Simulation summary

formula  symmetry  functional  volume [Å3/atom]  measured
C<sub>24</sub>H<sub>56</sub>BiI<sub>9</sub>N<sub>4</sub>  P-1  PBEsol  12.5  volume = 12.49 Å³/atom (290 K, diffraction)
Na2MgH4  I4/mmm  AM05  12.7  -